Calculated properties

According to RPBE, Ta5NbN3 (space group Cm) has a DOS within ~0.2 eV of EF of 0.361 states/eV per atom.

According to GGA-PBEsol, CuAlC2O6 (space group R-3) (+0.75% biaxial strain in the (0001) plane) has an E_strain of 0.925 meV per atom and a mean in-plane stress σ∥ (positive = tensile) of 2.178 GPa.

At the r²SCAN level, hexagonal Sc2MgC2 (space group #187) shows a calculated smallest valence-to-conduction band gap at the same k-point of 0.364 eV.

According to GGA-PBE, tetragonal PtCuIrRu (space group #99) has a DOS within ~0.2 eV of EF of 0.703 states/eV per atom and a Fermi velocity averaged over the Fermi surface of 4.631 10⁵ m/s.

According to B3LYP+D3(BJ)-ATM, rhombohedral ordered Sc0.75Al0.25N (space group #166) has a calculated energy gap of 1.72 eV.

At the GGA-PBEsol level, AuCuSn8 (space group C222) (+2% uniaxial strain along [100]) shows an E_strain of 1.762 meV per atom and a uniaxial tensile stress (negative in compression) of 1.315 GPa.

At the PET-OMAD-S+D3(BJ) (machine-learned potential) level, rhombohedral ZrSi4C5 (space group #160) shows a formation energy from the elements of -0.13 eV/atom.

According to PET-OMAD-S (machine-learned potential), cubic Ag2O (space group Pn-3m) has a volume of 17.4 Å3/atom. When Ag2O (Pn-3m) is measured, the volume is 17.98 Å³/atom (diffraction).

According to PET-OMat-S (machine-learned potential), InGa3N4 (space group P63mc) (+3.38% shear strain between [1-100] and [0001]) has an E_strain of 3.657 meV per atom and a shear stress of 2.689 GPa.

At the rigid-ion Morse (force field) level, orthorhombic Ti2ZrBa3O9 (space group #25) (under 6 GPa pressure) (remark: doubtful) shows a volume of 13.1 Å3/atom.

According to GGA-PBE, rhombohedral ordered Cd0.5Zn0.5S (space group #160) has a calculated smallest valence-to-conduction band gap at the same k-point of 1.272 eV.

At the r²SCAN level, Li2PdAl (space group F-43m) shows a wavenumber of the lowest-lying optical phonon at the Brillouin zone centre (negative if imaginary) of 198.7 cm⁻¹.